DD-r2SCANH run on akimotoite (MgSiO3) (space group No. 148) finished: computed widest gap near the Fermi level = 10.24 eV, computed gap between filled and empty levels = 10.24 eV; vs observed: MgSiO3 (enstatite, Pbca): band gap 8.8 eV (300 K, normal-incidence specular reflectance)
r2SCAN-L run on BiSbSeTe2, 2D form finished: computed widest gap near the Fermi level = 0.901 eV, computed gap between filled and empty levels = 0.901 eV
HISS run on OsCl4 (space group No. 65), neutral Cl vacancy (V(Cl)) (2-fold site), 30-atom supercell finished: computed widest gap near the Fermi level = 1.832 eV, computed gap between filled and empty levels = 1.832 eV, net spin moment of the cell = 1 μB, largest spin moment on one atom = 1.927 μB
HSE06 run on Zn2In2S5, neutral Zn vacancy (V(Zn)) (site 1 of 2) in a sheet, 36-atom supercell (remark: doubtful: the moment doesn't fit the electron count, so bands are partly filled on this k-mesh) finished: computed widest gap near the Fermi level = 0.388 eV, computed gap between filled and empty levels = 0.000 eV, net spin moment of the cell = 1 μB, largest spin moment on one atom = 0.500 μB
r2SCAN+D4 run on Cd6HgSeTe6 (space group No. 160), Sb replacing Te (Sb(Te)) (site 4 of 6), 1/18 substitution (remark: doubtful) finished: computed widest gap near the Fermi level = 0.276 eV
HSE06 run on Sc5GaN6 (space group No. 12), Pb replacing Sc (Pb(Sc)) (site 2 of 3), 1/15 substitution finished: computed widest gap near the Fermi level = 1.719 eV, computed gap between filled and empty levels = 0.000 eV
HSE06 run on AgAlS2 (space group No. 156), Hf replacing Ag (Hf(Ag)), 1/9 substitution finished: computed widest gap near the Fermi level = 1.338 eV, computed gap between filled and empty levels = 0.000 eV; vs observed: undoped AgAlS2 (I-42d): band gap 3.13 eV (single crystal, room-temperature gap)
HSE06 run on CsPH (space group No. 1) finished: computed widest gap near the Fermi level = 2.732 eV, computed gap between filled and empty levels = 2.732 eV